triclinic C₃H₃N₃S₃ (space group P1̄, No. 2), under 2 GPa pressure / r²SCAN+D3(BJ) / average volume per atom: 12.0 Å³ per atom [observed: C3H3N3S3 (P-1) at ambient pressure: volume = 13.54 Å³/atom (173 K, diffraction)]